DFT results

We ran DFT (PBEsol) on LiSr2AgO4 (P4/mmm) and found that its frequency of the lowest Γ-point optical mode (negative values denote imaginary frequencies) is 98.65 1/cm.
When Ti3Ni (Pm-3n) is calculated with HSE06 hybrid DFT, the atomic volume is 14.8 Å³ per atom.
We ran HSE06 hybrid DFT on CsRbGeCl4 (I4mm) (+2% uniaxial strain along [110]) and found that its unit-cell edge length a is 5.295 Å, its unit-cell parameter c is 16.93 Å, its density is 3.029 g/cm^3, its avg. NN distance rNN is 2.847 Å, its shortest Ge–neighbor distance in the first coordination shell is 2.505 Å and its longest Ge bond length in the first coordination shell is 2.883 Å.
When BeZn3TeS3 (R3m) is calculated with GAM, the calculated band gap Eg is 1.91 eV.
We ran r2SCAN meta-GGA on AlCu (P6/mmm) and found that its atomic volume is 14.9 Å³ per atom. Measurements on AlCu (C2/m) find a volume of 14.03 Å³/atom (diffraction).
We ran r2SCAN meta-GGA on KNaI2Cl4 (P-1) and found that its static relative permittivity is 8.1.
We ran DFT (PBEsol) on InB3P4 (P-4m2) and found that its Debye temperature from elastic wave velocities is 621.2 K.
When Ba2Zn3Sn (Pmm2) is calculated with N12, the density of states within about 0.2 eV of the Fermi energy is 0.799 states/eV per atom.
When Cs2ZrBr5I (I4mm) is calculated with r²SCAN+rVV10 (remark: doubtful), the effective mass of electrons is 1.62 mₑ.
We ran rVV10 on Al4Te2SeS (R3m) and found that its calculated minimum vertical band gap is 1.080 eV.
When TiSn2 (I4/mcm) is calculated with PET-OMat-S (machine-learned potential), the highest zone-center phonon frequency of the computed cell is 246.8 1/cm.
We ran DFT (PBEsol) on Sc5GaN6 (P2/m) (remark: doubtful: the gap is so narrow that the bands may be inverted) and found that its hole eff. mass (directional harmonic avg.) is 0.359 mₑ.
When zinc blende beryllium selenide (F-43m) (at 20 gigapascals) is calculated with DSH, the calculated minimum vertical band gap is 6.513 eV. Experiment gives BeSe (zincblende, F-43m) at ambient pressure a smallest direct gap of 5.5 eV (direct gap at zone centre).
We ran mBJ on HgZn2SSe2 (Imm2) and found that its hole eff. mass (directional harmonic avg.) is 0.406 mₑ.
We ran PBEsol+D3(BJ) on BeCd3Se4 (I-42m) and found that its atomic volume is 24.1 Å³ per atom.
We ran PET-OMat-S (machine-learned potential) on Mg2SiGeSb4 (I-4) and found that its frequency of the lowest Γ-point optical mode (negative values denote imaginary frequencies) is 42.53 1/cm.
We ran PET-MAD-S 1.6 (machine-learned potential) on YGaH6 (R-3m) (remark: without LO-TO splitting) and found that its top zone-centre optical mode is 1632 1/cm.
We ran r2SCAN meta-GGA on Cu2Sb-type manganese aluminum germanide (at 5 gigapascals) and found that its unit-cell edge length a is 3.802 Å, its unit-cell parameter c is 5.917 Å, its density is 6.001 g/cm^3, its avg. NN distance rNN is 2.489 Å, its shortest Al–neighbor distance in the first coordination shell is 2.468 Å and its longest Al bond length in the first coordination shell is 2.691 Å. In the lab, MnAlGe (Cu2Sb type, P4/nmm) at ambient pressure shows a = 3.914, c = 5.933 Å. In the lab, MnAlGe (tetragonal, P4/nmm) at ambient pressure shows a density of 5.65 g/cm³.
We ran DFT (PBEsol) on SrAlPt2Ga4 (Amm2) and found that its density of states within about 0.2 eV of the Fermi energy is 0.367 states/eV per atom.
We ran PET-MAD-S 1.6 (machine-learned potential) on Cs2RbWBr6 (Fm-3m) (remark: without LO-TO splitting) and found that its top zone-centre optical mode is 209 1/cm.
We ran vdW-DF2 on La2Ir3Ge (R-3m) and found that its frequency of the lowest Γ-point optical mode (negative values denote imaginary frequencies) is -45.73 1/cm.
When TaMo2W3 (P4/mmm) is calculated with SCAN, the atomic volume is 15.8 Å³ per atom.
When Cd2ZnSSe2 (Imm2) is calculated with Stillinger-Weber (force field), the frequency of the lowest Γ-point optical mode (negative values denote imaginary frequencies) is 90.89 1/cm.
We ran AM05+SOC on WC-type molybdenum mononitride and found that its calculated band gap Eg is 0.00 eV. When MoN (P63mc) is measured, the band gap is 0 eV (a metal, no gap).
When ScTi2B4 (Immm) is calculated with optB88-vdW, the atomic volume is 10.4 Å³ per atom.
When Ni2AlSi2 (P-3m1) is calculated with optB86b-vdW, the atomic volume is 12.8 Å³ per atom.
When Sc2S (P4/nmm) (+1.5% biaxial strain parallel to (100)) is calculated with HISS (remark: without LO-TO splitting), the top zone-centre optical mode is 333 1/cm.
We ran PET-OMAD-S+D3(BJ) (machine-learned potential) on ZrTiSnS6 (P3m1) and found that its c44 is 19.13 GPa and its polycrystalline Poisson's ratio ν (Hill average) is 0.232.
We ran DFT (PBEsol) on Al7P2AsSb4 (R3m) and found that its frequency of the lowest Γ-point optical mode (negative values denote imaginary frequencies) is 32.64 1/cm, its direction-averaged lattice contribution to the thermal conductivity at 300 K is 21.88 W m-1 K-1, its κ_lat ⊥ c at 300 K is 24.03 W m-1 K-1 and its lattice thermal conductivity (κxx + κyy + κzz)/3 at 300 K with one isotope per element is 22.14 W m-1 K-1.
When TiAuCl6 (P-1) is calculated with HSE06+D3(BJ) (remark: doubtful), the calculated band gap Eg is 0.81 eV.
We ran r2SCAN meta-GGA on Ag2Sc2S3Se (C2) (remark: without LO-TO splitting) and found that its top zone-centre optical mode is 350 1/cm.
We ran WC on Cu5Ge (R32) (+2.4% biaxial strain in the (0001) plane) and found that its density of states within about 0.2 eV of the Fermi energy is 0.309 states/eV per atom.